{"compound": "MgZn2Se3", "space_group": "P3m1, #156", "method": "GGA-PBEsol", "ΔH_f [eV/atom]": -0.8}
{"compound": "L12 TiNi3", "method": "HSE", "ΔH_f [eV/atom]": -0.4, "experiment": "TiNi3 (P63/mmc): formation enthalpy -169 kJ/mol (by direct synthesis calorimetry)"}
{"compound": "CdAl4As4Se", "space_group": "R3m, #160", "method": "DFT-LDA", "ΔH_f [eV/atom]": -0.5}
{"compound": "ordered Ga0.875Al0.125P", "space_group": "R3m, #160", "method": "DFT-LDA", "remark": "doubtful: it includes the strain energy of another functional's geometry", "ΔH_f [eV/atom]": -0.4}
{"compound": "HfTa2C2", "space_group": "Immm, #71", "method": "r2SCAN+SOC", "ΔH_f [eV/atom]": -0.8}
{"compound": "ZrTiClF5", "space_group": "I4mm, #107", "method": "SOGGA", "remark": "not the ground state; doubtful: it includes the strain energy of another functional's geometry", "ΔH_f [eV/atom]": -3.0}
{"compound": "ordered Ba0.25Ca0.25Sr0.5Au2", "space_group": "C2/m, #12", "method": "PET-OMat-S (machine-learned potential)", "ΔH_f [eV/atom]": -0.7}
{"compound": "ruthenium monosilicide (RuSi)", "space_group": "Pnma, #62", "method": "r²SCAN", "ΔH_f [eV/atom]": -0.6, "experiment": "RuSi (phase not stated): formation enthalpy -84.5 kJ/mol, or -0.438 eV/atom (298 K)"}
{"compound": "corundum-type titanium(III) oxide", "method": "HSE", "remark": "doubtful: it includes the strain energy of another functional's geometry", "ΔH_f [eV/atom]": -3.0, "experiment": "formation enthalpy -1518 kJ/mol (298 K)"}
{"compound": "NaSrAs", "space_group": "F-43m", "method": "RPA@r2SCAN", "ΔH_f [eV/atom]": -1.0}
{"compound": "CaYSi2", "space_group": "Amm2, #38", "method": "PET-OMAD-S (machine-learned potential)", "ΔH_f [eV/atom]": -0.7}
{"compound": "ordered Cd0.5Hg0.25Mg0.25Te", "space_group": "Pmm2, #25", "method": "r2SCAN+D3(BJ)+SOC", "ΔH_f [eV/atom]": -0.6}
{"compound": "Zn2Sn2AsBiSb2", "space_group": "C2, #5", "method": "PET-MAD-S 1.6 (machine-learned potential)", "ΔH_f [eV/atom]": -0.1}
{"compound": "InGaAlSb3", "space_group": "Pmm2, #25", "method": "PBEsol+D3(BJ)", "remark": "doubtful: it includes the strain energy of another functional's geometry", "ΔH_f [eV/atom]": 0.0}
{"compound": "CsAgPtF6", "space_group": "P312", "method": "r²SCAN", "ΔH_f [eV/atom]": -1.9}
{"compound": "LaYRhGe", "space_group": "Amm2, #38", "method": "mBEEF", "ΔH_f [eV/atom]": -0.9}
{"compound": "CaAlF6", "space_group": "Fm-3m", "method": "r²SCAN", "ΔH_f [eV/atom]": -3.4}
{"compound": "VMoN", "space_group": "Imma, #74", "method": "r2SCAN+SOC", "ΔH_f [eV/atom]": -0.7}
{"compound": "Hf2ZrS4Se2", "space_group": "P3m1, #156", "method": "DFT-LDA", "ΔH_f [eV/atom]": -1.6}
{"compound": "La2Sc2InN5", "space_group": "R3m, #160", "method": "PET-OMat-S (machine-learned potential)", "ΔH_f [eV/atom]": -1.2}
{"compound": "Mg3Cu2In", "space_group": "P4/mmm, #123", "method": "GGA-PBEsol", "ΔH_f [eV/atom]": -0.1}
{"compound": "LaScCu2O2Te2", "space_group": "P4mm, #99", "method": "WC", "remark": "doubtful: it includes the strain energy of another functional's geometry", "ΔH_f [eV/atom]": -1.8}
{"compound": "WTiGeSi3", "space_group": "P4/mmm, #123", "method": "GGA-PBEsol", "ΔH_f [eV/atom]": -0.4}
{"compound": "ordered Ta0.5Nb0.5As", "space_group": "Imm2, #44", "method": "DFT-LDA", "ΔH_f [eV/atom]": -0.7}
{"compound": "MgHfIrIn", "space_group": "F-43m", "method": "SevenNet-0 (machine-learned potential)", "ΔH_f [eV/atom]": -0.4}
{"compound": "ordered Ta3Al0.5Ga0.5", "space_group": "Pm-3, #200", "method": "r²SCAN", "ΔH_f [eV/atom]": -0.1}
{"compound": "ZnAlAsO", "space_group": "Pca2_1, #29", "method": "r2SCAN+D3(BJ)", "ΔH_f [eV/atom]": -1.1}
{"compound": "Hf3VC4", "space_group": "Pm-3m", "method": "PET-OMAD-S (machine-learned potential)", "ΔH_f [eV/atom]": -0.8}
{"compound": "Zr3O", "space_group": "R-3c, #167", "method": "HSE", "remark": "doubtful: it includes the strain energy of another functional's geometry", "ΔH_f [eV/atom]": -1.5}
{"compound": "LaPdGa2Si", "space_group": "Imm2, #44", "method": "PET-OMat-S (machine-learned potential)", "ΔH_f [eV/atom]": -0.7}
{"compound": "AuNO2F6", "space_group": "P2/m, #10", "method": "rVV10", "ΔH_f [eV/atom]": -0.9}
{"compound": "Cs2AuCuSe2", "space_group": "C2/m, #12", "method": "GGA-PBEsol", "ΔH_f [eV/atom]": -0.7}